DFT results

Pt2Cu3Al5 in P4/mmm, No. 123 was studied in LDA, where its electronic DOS in a window of about ±0.2 eV centered on the Fermi energy equals 0.277 states/eV per atom.

Within PBEsol, ordered GaSb0.25As0.75 in Pm, No. 6 is found to have an energy relative to the P63mc ordering of 4.573 meV atom⁻¹.

La2CdO4 in Cmce, No. 64 was studied in PBEsol, where its density equals 6.804 g/cm^3, its avg. NN distance r_NN equals 2.213 Å, its lattice parameter a equals 5.872 Å, its b lattice parameter equals 12.47 Å, its cell length c equals 6.057 Å and its ⟨d_NN⟩ (Cd site, 4-fold coordination) equals 2.204 Å.

Bi2Te3O10 in C2/c, No. 15 was studied in DSH, where its calculated lowest direct bandgap equals 5.091 eV.

Nb4Co3Ni in Amm2 was studied in PET-OMat-S (machine-learned potential) (remark: without LO-TO splitting), where its highest phonon wavenumber at q = 0 (without LO–TO splitting) equals 238 cm-1.

CuCoSnTe4 in Imma was studied in PBEsol, where its bulk modulus B_0 equals 65 GPa.

wurtzite InN in P63mc, No. 186 was studied in r2SCAN, where its Hill-averaged shear modulus G_H equals 56.75 GPa, its Young's modulus (Voigt–Reuss–Hill average) equals 149.9 GPa, its c11 equals 223.0 GPa, its c12 equals 109.9 GPa, its c13 equals 90.33 GPa and its c33 equals 228.3 GPa. In the lab, it shows a C12 of 104 GPa (298 K). In the lab, InN (P63mc) shows a C11 of 225 GPa (film, grazing-incidence inelastic x-ray scattering), a C13 of 108 GPa (film, grazing-incidence inelastic x-ray scattering) and a C33 of 265 GPa (film, grazing-incidence inelastic x-ray scattering).

Within PET-OMat-S (machine-learned potential), Cu2ZnGeS4 in Ama2 (+1.5% biaxial strain in the (100) plane, other dimensions held) is found to have a strain energy E_s of 3.637 meV atom⁻¹ and a ⟨σ_∥⟩ (tension positive) of 1.939 GPa.

Within PBEsol, Cr3Rh4 in I4/mmm is found to have an E_f of -0.03 eV per atom.

Co3Pt2PdNi2 in Pmmm, No. 47 (uniaxial strain ∥ [001]: +2.4%) was studied in r2SCAN, where its electronic DOS in a window of about ±0.2 eV centered on the Fermi energy equals 0.802 states/eV per atom, its spin polarization around the Fermi energy equals -63.50 %, its maximum local spin moment equals 2.157 Bohr magnetons, its strain energy E_s equals 3.599 meV atom⁻¹ and its uniaxial stress (+ tensile, − compressive) equals 3.987 GPa.

titanite-type CaGe2O5 in C2/c, No. 15 was studied in PBEsol, where its electron band mass equals 0.34 m₀.

C18Br6 in Fdd2, No. 43 (under 3 GPa) was studied in r2SCAN+D3(BJ), where its lattice parameter a equals 12.38 Å, its b lattice parameter equals 21.00 Å, its cell length c equals 12.21 Å, its density equals 2.911 g/cm^3, its avg. NN distance r_NN equals 1.425 Å and its shortest C–neighbor distance in the first coordination shell equals 1.227 Å. Experimentally, C18Br6 (Fdd2) has a = 13.647, b = 21.689, c = 12.508 Å (150 K, diffraction, on the paper's own axes).